crystal	symmetry	case	functional	calculated bandgap [eV]	experiment
ordered SnCd0.5Hg0.5Se2	P2/m	in the Sn2CdHgS4 lattice	r2SCAN	0.00	-
ordered GaTe0.5Se0.5	P-6m2	33% unlike-species pairs, P-6m2 ordering	vdW-DF-cx	0.27	GaTe0.5Se0.5 (alloy, monoclinic, C2/m): band gap = 1.8 eV (nanostructure, photoluminescence)
InCdLiTe2Se	P1	50% unlike-species pairs, P1 ordering	vdW-DF-cx	0.68	-
sodium hydrogen selenide	C2/m	-	rev-vdW-DF2	2.27	-